Simulation summary

According to r²SCAN+rVV10, CaCuSi (P63/mmc) has an unsigned degree of spin polarisation at EF of 49 % and an energy gain of the FM state over the most stable alternative spin configuration of 5 meV per magnetic atom.
When Pd5AlI2 (I4/mmm) is measured, the volume is 20.07 Å³/atom (diffraction). At the r²SCAN+rVV10 level, Pd5AlI2 (I4/mmm) shows an average volume per atom of 20.3 A^3/atom.
At the r²SCAN+rVV10 level, NaInTe2 (I4/mcm) shows a ρ of 5.29 g cm⁻³ and an E_coh of 2.93 eV atom⁻¹.
At the r²SCAN+rVV10 level, Cs2CrCl6 (I4/mmm) (gap: HSE06, wavelength: 589, thickness: 500) shows a calculated EP at the smallest direct gap of 0.00 eV.
At the r²SCAN, from the optical spectrum level, BaTl6 (R-3m) shows an intraband plasma energy ħω_p of 5.53 eV.
At the HSE level, NaReO2F4 (P-421m) shows a calculated VBM–CBM gap of 5.05 eV.
At the r²SCAN level, PtZr2N2 (I4/mmm) shows a ρ of 10.40 g cm⁻³, an E_coh of 6.88 eV atom⁻¹ and a DOS at the Fermi level of 0.404 per eV per atom.
At the r²SCAN+rVV10 level, ScBr2F (Immm) shows an average volume per atom of 24.5 A^3/atom.
According to PBEsol, from the optical spectrum, CuSb2 (Pa-3) (wavelength: 633, thickness: 10) has an intraband plasma energy ħω_p of 5.47 eV.
According to r²SCAN+rVV10, potassium fluoroselenite (Pnma) has an average volume per atom of 17.6 A^3/atom.
According to r²SCAN, ordered Mg0.5Zn0.5SiO3 (Pbcn) has a calculated VBM–CBM gap of 4.59 eV.
According to r²SCAN, half-Heusler TiPtSn (F-43m) has a ΔHf of -0.94 eV atom⁻¹.